orthorhombic Sr2IrPtN2 in Pmmm, #47; MACE-MPA-0 (machine-learned potential); bulk modulus K 83 GPa
monoclinic Cs8AsPI2 in C2/m, #12; DFT (PBEsol) (remark: doubtful: it relaxed to a cell whose proportions differ from the given one's by over 8%); bulk modulus K 8 GPa
rhombohedral CsRbK2MgAs2 in R3m, #160; MACE-MPA-0 (machine-learned potential); bulk modulus K 13 GPa
trigonal HfNb2Ti3N6 in P312, #149; MACE-MPA-0 (machine-learned potential); bulk modulus K 293 GPa
trigonal AlNbMo4 in P-3m1, #164; PET-OMat-S (machine-learned potential); bulk modulus K 200 GPa
In2SnSb in R3m; DFT (PBEsol); bulk modulus K 46 GPa
tetragonal NaKSeO4 in I-4, #82; SevenNet-l3i5 (machine-learned potential); bulk modulus K 23 GPa
orthorhombic BaCa2Zn2 in Cmmm, #65; MACE-MPA-0 (machine-learned potential) (remark: doubtful: it relaxed to a cell whose proportions differ from the given one's by over 8%); bulk modulus K 19 GPa
orthorhombic MgZnSiO4 in Imma, #74; DFT (PBEsol); bulk modulus K 178 GPa
tetragonal Mg5CdZn2O8 in P4/mmm, #123; DFT (PBEsol); bulk modulus K 160 GPa
triclinic Cu2InScSe3S in P1, #1; SevenNet-0 (machine-learned potential); bulk modulus K 52 GPa
trigonal SrAl2H2 in P-3m1, #164; PET-OMAD-S (machine-learned potential); bulk modulus K 42 GPa
MgTiGa2 in P4/mmm; PET-OMAD-S (machine-learned potential); bulk modulus K 83 GPa
Mg3Pd3Zn2 in Immm; PET-MAD-S 1.6 (machine-learned potential); bulk modulus K 89 GPa
BaMg3O4 in Pm-3m; DFT-LDA; bulk modulus K 120 GPa
tetragonal SrPd2P2 in P4/mmm, #123; DFT (PBEsol); bulk modulus K 108 GPa
Cd5S3SeTe in Imm2; Stillinger-Weber (force field); bulk modulus K 55 GPa
rhombohedral MgCdZn3Te5 in R3m, #160; SevenNet-0 (machine-learned potential); bulk modulus K 40 GPa
tetragonal AuAg2In in P4/mmm, #123; DFT (r2SCAN); bulk modulus K 103 GPa
Mg2GeO4 in Imma; PET-OMat-S (machine-learned potential); bulk modulus K 143 GPa; vs observed: Mg2GeO4 (Pnma): bulk modulus 120 GPa (Brillouin spectroscopy)
orthorhombic Mg6La4AgAu in Fmm2, #42; DFT (PBEsol); bulk modulus K 42 GPa
half-Heusler TiIrSb in F-43m, #216; DFT (PBEsol); bulk modulus K 173 GPa
orthorhombic Ba2CdSb2 in Cmc21, #36; DFT (PBEsol); bulk modulus K 33 GPa
Cu4SnPbSe6 in Cm; PET-OMat-S (machine-learned potential); bulk modulus K 53 GPa
Zr3Se2S in R32; PET-OMAD-S (machine-learned potential); bulk modulus K 127 GPa
trigonal CdBe5S4Te2 in P3m1, #156; SevenNet-0 (machine-learned potential); bulk modulus K 62 GPa
monoclinic Ba3Sr2CaSi2Cl4 in C2, #5; PET-OMat-S (machine-learned potential); bulk modulus K 21 GPa
tetragonal NbPtSi in P4/nmm, #129; hybrid DFT (HSE06); bulk modulus K 234 GPa
CsCl-type CsI in Pm-3m, #221; DFT-LDA; bulk modulus K 17 GPa; vs observed: bulk modulus 12.6 GPa (adiabatic)
monoclinic Cs2CdZn2O4 in C2/m, #12; MACE-MPA-0+D3(BJ) (machine-learned potential); bulk modulus K 47 GPa
tetragonal Nb8Te3S in I4mm, #107; rVV10; bulk modulus K 65 GPa
cubic Sr2ScSbO6 in Fm-3m, #225; DFT-LDA; bulk modulus K 171 GPa